Simulation summary

| compound | space group | system | theory | remark | result | measured |
|---|---|---|---|---|---|---|
| Ga₃AlN₄ | Pm | - | QSGW with the vertex | - | fundamental gap from vertex-corrected quasiparticle self-consistent GW 4.48 eV; vertex-corrected QSGW direct band gap 4.48 eV | Al0.25Ga0.75N (alloy): optical gap 4.2 eV (film, nanostructure, 10 K, approximate absorption edge, waveguide layer in GaN quantum dot heterostructure, photoluminescence excitation); Ga3AlN4 (alloy, P63mc): band gap 3.95 eV (film, 106 nm, 300 K, spectroscopic ellipsometry) |
| A15 Nb3Al | Pm-3n | no spin | r2SCAN | - | mean atomic volume 17 A^3/atom | - |
| ScMg₂Zn | F4̄3m | - | r2SCAN | - | mean E_vac for a set of vacancies 0.26 eV | - |
| SrPdCu | Imma | - | r2SCAN | - | computed bandgap energy 0.0 eV | - |
| zinc-blende BePo | F-43m | - | r2SCAN | - | E_f -0.1 eV/atom | - |
| HfAl2Ge | I4/mmm | (112) surface | r2SCAN | - | DFT-r2SCAN adsorption energy of atomic oxygen -1.775 eV | - |
| Gd₂TiO₅ | Pnma | - | HSE06 | the magnetic order is undecided | maximum local magnetic moment 6.89 μ_B; volume magnetization μ0M 0.00 T; energy gain of the FM state over the most stable alternative spin configuration -2 meV per magnetic atom | - |
| Y₈HfTi₃Sn₄O₂₈ | P2/m | - | r2SCANh | - | computed bandgap energy 4.3 eV | - |
| cubic perovskite CaNbO₃ (100) surface | - | - | r2SCAN+rVV10 | - | workfunction 2.8 eV | - |
| DyRe₂ | P6₃/mmc | - | r2SCAN | - | mean atomic volume 18 A^3/atom | - |
| ZnIn₂SnO₆ | R3 | start: HSE06 | G₀W₀@HSE06 with spin-orbit coupling | - | computed bandgap energy 3.7 eV | - |
| K₂GeSe₃ (101) surface | P1̄ | - | r2SCAN+rVV10 | - | surface energy 0.2 J m⁻² | - |
| aluminum tantalate (AlTaO₄) | C2/m | Zr_Ta | the study of a defect in DD-RSH-CAM (with r2SCAN's lattice and size correction) | - | donor level below the CBM (DD-RSH-CAM) 6.25 eV; defect acceptor ionization energy EA − EV from DD-RSH-CAM 2.73 eV; deepest defect level from the nearest band edge (DD-RSH-CAM) 2.73 eV | - |
| Heusler Cu₂HfAl (110) surface | Fm3̄m | - | r2SCAN | - | DFT-r2SCAN adsorption energy of atomic fluorine -2.333 eV | - |
| Cs₃Pd₂Hg₇ | I4/mmm | - | r2SCAN+rVV10 | - | D_calc 8.06 g/cc; energy relative to competing phases 23 meV/atom; cohesive energy 1.63 eV/atom; DOS at EF 0.32 per eV per atom | - |
| Zr₃₆Pb₁₂SiO₁₂ | P1 | no spin | r2SCAN | - | mean atomic volume 19 A^3/atom | - |